Computed values

| Crystal | Space group | Case | measured | Method | Remark | Result |
|---|---|---|---|---|---|---|
| InP | P63mc | on the lattice of InAs | InP (P63mc): band gap 1.42 eV (nanostructure, 300 K, photoluminescence) | PBE0 | - | calculated smallest direct gap 1.477 eV |
| TiCu | P6̄m2 | biaxially strained by -0.8% in the (0001) plane | - | EAM (force field) | doubtful: it relaxed to a cell whose proportions differ from the given one's by over 8% | energy relative to the unstrained cell 1.224 meV/atom; mean in-plane stress, positive in tension -1.655 GPa |